Calculated properties

C5H4O3 (space group P2_1/c), under 2 GPa pressure; r²SCAN+D3(BJ); mean atomic volume: 8.6 Å³ per atom [measured: C5H4O3 (P21/c) at ambient pressure: volume = 10.32 Å³/atom (293 K, diffraction)]